According to optPBE-vdW, Rb2ScInBr6 in R-3 has a calculated smallest direct gap of 2.375 eV.
Measurements on unstrained TiO2 (anatase, I41/amd) find a smallest direct gap of 3.98 eV (experiment quoted from earlier work). According to HISS, titania in No. 33 (uniaxially strained by -2% along [010]) has a calculated smallest direct gap of 5.748 eV.
According to v2-sregTM, Ag2TeI4 in I4/m (+0.8% biaxial strain in the (100) plane) has a calculated smallest direct gap of 1.766 eV.
According to r2SCAN0, MgCd₄S₂Se₃ in No. 44 has a calculated smallest direct gap of 2.913 eV.
At the SCAN+rVV10 level, FrLaO₂ in No. 194 shows a calculated smallest direct gap of 3.282 eV.
At the r2SCAN+D3(BJ) level, W₂MoS₄Se₂ in No. 187 shows a calculated smallest direct gap of 1.279 eV.
When LaLuO3 (perovskite, Pnma) is measured, the optical gap is 5.6 eV. According to DD-r2SCANH, LaLuO3 in P-6m2 has a calculated smallest direct gap of 4.850 eV.
At the HSE level, GaSc₄InN₆ in No. 156 shows a calculated smallest direct gap of 2.162 eV.
At the HSE level, InGaPAs in No. 156 (using the InAlPAs cell parameters) shows a calculated smallest direct gap of 1.098 eV.
At the WC level, BaPb₃Se₄ in No. 65 (using the SrPb₃Se₄ cell parameters) shows a calculated smallest direct gap of 0.680 eV.
At the HISS level, Rb2HfBr4I2 in C2/m (-1.2% uniaxial strain along [010]) shows a calculated smallest direct gap of 4.342 eV.
At the TM level, SnCdS₂ in No. 5 (using the SnHgS₂ cell parameters) shows a calculated smallest direct gap of 0.967 eV.
According to GLLB-SC, HP3-silicon disulfide (+0.8% isotropic strain within the (110) plane) has a calculated smallest direct gap of 5.484 eV.
According to B1WC, TlPS₂Se₂ in No. 1 has a calculated smallest direct gap of 2.182 eV.
In the lab, BeSe (F-43m) shows a smallest direct gap of 5.5 eV (zincblende, direct gap at zone centre). At the DFT-LDA level, zinc-blende BeSe in F-43m shows a calculated smallest direct gap of 4.067 eV.
At the HSE level, Mg₅CdZn₂O₈ in No. 123 shows a calculated smallest direct gap of 4.217 eV.
According to GW (G0W0 from HSE06), NaAlGeO₄ in No. 82 (using the NaGaGeO₄ cell parameters) has a calculated smallest direct gap of 7.814 eV.
At the DD-r2SCANH level, B₂PAs in No. 115 (+1.5% isotropic strain within the (100) plane) shows a calculated smallest direct gap of 1.960 eV.
According to HSEsol+SOC, MgZn4S4Te in R3m (on the lattice of CdZn4S4Te) has a calculated smallest direct gap of 0.743 eV.
According to GGA-PBEsol, MgCdSeTe in No. 160 (at 1 gigapascals) has a calculated smallest direct gap of 0.972 eV.
According to DD-RSH-CAM, KCuCl₂ in No. 122 (+1.5% isotropic strain within the (001) plane) has a calculated smallest direct gap of 5.227 eV.
Measurements on unstrained TeO2 (alpha-TeO2 (paratellurite), P41212) find a smallest direct gap of 3.79 eV (powder, diffuse reflectance spectroscopy). At the HSE12s+SOC level, paratellurite (tellurium dioxide) (uniaxially strained by +1.2% along [100]) shows a calculated smallest direct gap of 4.227 eV.
According to rVV10, AgTlTe in Pnma has a calculated smallest direct gap of 0.611 eV.
According to SCAN, rubidium carbodiimide in No. 12 has a calculated smallest direct gap of 3.295 eV.
According to DD-r2SCANH, Ga₅AlP₂As₄ in No. 146 (uniaxially strained by +2.4% along [11̄00]) has a calculated smallest direct gap of 1.538 eV.
In experiments on unstrained TaNO (C2/m), the smallest direct gap is 2.59 eV (powder, optical). According to HSE, γ-TaNO (uniaxially strained by -1.5% along [001]) has a calculated smallest direct gap of 3.624 eV.
When unstrained CdGa2O4 (Fd-3m) is measured, the band gap is 3.5 eV (powder, diffuse reflectance). At the r²SCAN level, cadmium gallate in No. 227 (using the ZnGa₂O₄ cell parameters) shows a calculated smallest direct gap of 3.061 eV.
According to vdW-DF-cx, zircon-type bismuth orthovanadate (+2.25% isotropic strain within the (001) plane) has a calculated smallest direct gap of 2.915 eV.
At the AM05 level, Mg₂ZnO₃ in No. 71 (uniaxial strain ∥ [001]: +1.6%, transverse dimensions constant) shows a calculated smallest direct gap of 3.385 eV.
According to HSE, Ga₂AlBP₄ in No. 38 (uniaxially strained by -3% along [010]) has a calculated smallest direct gap of 1.671 eV.
At the HSE level, CsRbZn₂Sb₂ in No. 164 (using the CsRbZn₂As₂ cell parameters) shows a calculated smallest direct gap of 1.081 eV.
According to r2SCAN+D3(BJ), silver zinc phosphate in No. 82 (+1.6% (001) biaxial strain, out-of-plane dimension fixed) has a calculated smallest direct gap of 2.834 eV.